Computed values

We ran r2SCAN on Ru$_{2}$Ir$_{7}$C (space group P$\bar{3}$m1) and found that its ρ is 19.54 g cm⁻³, its energy relative to the most stable decomposition products is 176 meV atom⁻¹, its cohesion energy is 6.87 eV per atom and its density of states at the Fermi level is 0.90 per eV per atom.
When DyRhBi (space group F$\bar{4}$3m) is calculated with a learned potential, at 300 K with vibrations, on a structure that the potential relaxed and DFT didn't, the vibrationally corrected equilibrium volume at 300 K (machine learning interatomic potential) is 23.95 Å^3/atom.
We ran r2SCAN+rVV10 on KCrH$_{3}$ (space group Pm$\bar{3}$m) and found that its net spin moment is 0.80 μ_B/atom.
We ran G0W0 with spin-orbit coupling on RhI$_{2}$Br (space group C2/m) and found that its calculated band gap is 1.97 eV.
When Ca$_{4}$SbAsO (space group I4mm) is calculated with r2SCAN, the high-frequency dielectric constant ε$_{∞}$ is 7.22, the min ω$_{opt}$(Γ) is 91 cm^-1, the maximum zone-center phonon frequency with LO-TO splitting is 422 cm^-1 and the mean wavenumber of the polar vibrational modes is 137 cm^-1.
When FeAs$_{2}$P$_{2}$ (space group C222$_{1}$) is calculated with PBE, the atomic volume is 16.1 Å^3/atom.
We ran r2SCAN+D4 on CuI (space group P-3m1) and found that its ΔH$_{f}$ is -0.17 eV per atom. Experiment gives CuI (marshite, F-43m) a formation enthalpy of -67.8 kJ/mol (298 K).
We ran r2SCAN on antiperovskite Sc$_{3}$InB (space group Pm$\bar{3}$m) and found that its atomic volume is 20.5 Å^3/atom. Measurements on it find a volume of 18.96 Å³/atom (diffraction).